[QSGW] aluminium arsenate (P6_222, #180): calculated band gap = 9.79 eV
[G0W0 with spin-orbit coupling] palmierite-type Ba3Nb2O8 (R-3m): calculated band gap = 6.71 eV
[r2SCAN] Sc6N5 (C2/m, #12): calculated band gap = 0.00 eV
[HSE06] Ca3GaAs3 (Pnma, #62): calculated band gap = 1.03 eV
[r2SCAN] In3GaN4 (Cm, #8): calculated band gap = 0.33 eV
[an optimally tuned hybrid with spin-orbit coupling] barium copper sulfur fluoride (P4/nmm, #129): calculated band gap = 3.23 eV [expt.: band gap 3.2 eV (P4/nmm, 298 K, bulk, undoped)]
[r2SCAN+rVV10] monoclinic NbTe2 (C2/m): calculated band gap = 0.00 eV [expt.: band gap 0 eV (a metal, no gap)]
[G0W0 with spin-orbit coupling] CdZn4S5 (I-4): calculated band gap = 3.32 eV [expt.: CdZn4S5 (alloy, F-43m): band gap 3.25 eV (film, 190 nm, optical absorption)]
[r2SCAN] Y5Al2Bi2 (Cmce): calculated band gap = 0.00 eV
[r2SCAN] Cr2O3 (R-3c): calculated band gap = 2.61 eV [expt.: band gap 3.3 eV (mostly optical)]
[G0W0 with spin-orbit coupling] MgBe2Te3 (Cmc2_1, #36): calculated band gap = 3.51 eV
[r2SCAN] MgCuGa (Amm2, #38): calculated band gap = 0.00 eV
[r2SCAN] KBaHg6 (Amm2, #38): calculated band gap = 0.00 eV
[r2SCAN] Ti6AlSn (P-6m2): calculated band gap = 0.00 eV
[DD-r2SCANH with spin-orbit coupling] CuCdGaS3 (C222_1, #20): calculated band gap = 2.00 eV
[r2SCAN] Ba7Bi3O2 (I4/mmm, #139): calculated band gap = 0.00 eV
[r2SCAN] UNiAs2 (P4/nmm, #129): calculated band gap = 0.00 eV
[HSE06] BaZnAsF (P4/nmm): calculated band gap = 1.01 eV
[HSE06] MgCdZn2S4 (I-42m, #121): calculated band gap = 3.21 eV
[evGW0] Ba8Zr3Sb4O24 (Pm-3m, #221): calculated band gap = 5.60 eV
[HSE06] BeTe (F-43m): calculated band gap = 2.70 eV [expt.: band gap 2.8 eV (indirect)]
[DD-r2SCANH with spin-orbit coupling] wurtzite-stannite Cu2CdGeS4 (Pmn21): calculated band gap = 1.73 eV [expt.: band gap 2.05 eV (orthorhombic)]
[HSE06] CaAs2P (P-1, #2): calculated band gap = 0.00 eV
[HSE06] La3AlO6 (Cmc2_1, #36): calculated band gap = 5.80 eV